Simulation summary

PET-MAD-S 1.6 (machine-learned potential) gives CsH2N in Cm (+1% biaxial strain in the (100) plane) (remark: doubtful: it relaxed to a cell whose proportions differ from the given one's by over 8%; without LO-TO splitting) a top zone-centre optical mode of 3442 cm^-1.

MACE-MPA-0 (machine-learned potential) gives MnFe in Cmmm (remark: without LO-TO splitting) a top zone-centre optical mode of 191 cm^-1.

In experiments on ZrS3 (P21/m), the highest zone-centre phonon is 527 cm⁻¹ (298 K, Ag mode, Raman). r2SCAN+D3(BJ) predicts that ZrS₃ in P2₁/m (remark: without LO-TO splitting) has a top zone-centre optical mode of 540 cm^-1.

DFT (PBEsol) predicts that Y₄Hf₃ZrP₄ in C2/m (remark: without LO-TO splitting) has a top zone-centre optical mode of 283 cm^-1.

HSEsol+SOC gives Pd3Cu in P63/mmc (remark: without LO-TO splitting) a top zone-centre optical mode of 247 cm^-1.

DFT (PBEsol) gives SrInAlTe4 in P4/nbm (remark: without LO-TO splitting) a top zone-centre optical mode of 316 cm^-1.

DFT-LDA predicts that Al₂BAs₃ in I4̄m2 (lattice fixed to that of Al₂BP₃) (remark: without LO-TO splitting) has a top zone-centre optical mode of 656 cm^-1.

PET-OMAD-S (machine-learned potential) predicts that TiV₂N in P4/nmm (remark: without LO-TO splitting) has a top zone-centre optical mode of 636 cm^-1.

PET-OMat-S (machine-learned potential) predicts that layered hexagonal MgMoN₂ (remark: without LO-TO splitting) has a top zone-centre optical mode of 746 cm^-1.

DFT (PBEsol) gives SnGeSi₆ in P4̄2m (-1.2% isotropic strain within the (001) plane) (remark: without LO-TO splitting) a top zone-centre optical mode of 473 cm^-1.

r2SCAN meta-GGA predicts that CdZn₂HgSeTe₃ in Cm (+2% isotropic strain within the (001) plane) (remark: without LO-TO splitting) has a top zone-centre optical mode of 176 cm^-1.

r2SCAN meta-GGA predicts that InGaB₂N₄ in Amm2 (+2.4% axial strain in the [010] direction) (remark: without LO-TO splitting) has a top zone-centre optical mode of 934 cm^-1.

Experiment gives RbCl (Fm-3m) a highest zone-centre phonon of 118 cm⁻¹ (film, far-infrared transmission). DFT (PBEsol) gives RbCl in R3m (remark: without LO-TO splitting) a top zone-centre optical mode of 151 cm^-1.

Stillinger-Weber (force field) gives Cd2Zn2Se3Te in C2 (remark: without LO-TO splitting) a top zone-centre optical mode of 313 cm^-1.

PET-OMAD-S (machine-learned potential) gives MgMoS₄ in P2/c (remark: without LO-TO splitting) a top zone-centre optical mode of 424 cm^-1.

DFT (PBEsol) gives ZnIn₄N₄S in R3m (-1% isotropic strain within the (0001) plane) (remark: without LO-TO splitting) a top zone-centre optical mode of 597 cm^-1.